{"compound": "tetragonal RuCoAl2", "space_group": "P4/mmm, tetragonal", "system": "-2.4% equibiaxial strain in (001), other strain components zero", "method": "SevenNet-l3i5 (machine-learned potential)", "remark": "without LO-TO splitting", "highest-frequency Γ mode without LO–TO splitting [1/cm]": 366}
{"compound": "TaO2 (tantalum(IV) oxide)", "system": "sheet", "method": "PET-OMAD-S (machine-learned potential)", "remark": "without LO-TO splitting", "highest-frequency Γ mode without LO–TO splitting [1/cm]": 574}
{"compound": "tetragonal FeTi2CSn", "space_group": "P4/mmm, tetragonal", "method": "MACE-MPA-0 (machine-learned potential)", "remark": "not the ground state; without LO-TO splitting", "highest-frequency Γ mode without LO–TO splitting [1/cm]": 652}
{"compound": "orthorhombic ThOs2B2", "space_group": "Fddd, orthorhombic", "method": "SevenNet-l3i5 (machine-learned potential)", "remark": "without LO-TO splitting", "highest-frequency Γ mode without LO–TO splitting [1/cm]": 801}
{"compound": "t-zirconium(IV) oxide", "method": "MACE-MPA-0 (machine-learned potential)", "remark": "without LO-TO splitting", "highest-frequency Γ mode without LO–TO splitting [1/cm]": 598, "measured": "highest zone-centre phonon = 648 cm⁻¹ (tetragonal, powder, Raman spectroscopy)"}
{"compound": "orthorhombic TiSiO4 (titanium orthosilicate)", "space_group": "Cmmm, orthorhombic", "system": "+3% (001) biaxial strain", "method": "PBEsol", "remark": "without LO-TO splitting", "highest-frequency Γ mode without LO–TO splitting [1/cm]": 798}
{"compound": "orthorhombic ordered Ge0.5Si0.5O2", "space_group": "Pmn21, orthorhombic", "system": "sheared by +4.5% between the [001] and [100] axes", "method": "CHGNet 0.3.0 (machine-learned potential)", "remark": "without LO-TO splitting", "highest-frequency Γ mode without LO–TO splitting [1/cm]": 860}
{"compound": "Sr2HfZrO6", "space_group": "I4/m", "method": "SevenNet-0 (machine-learned potential)", "remark": "without LO-TO splitting", "highest-frequency Γ mode without LO–TO splitting [1/cm]": 786}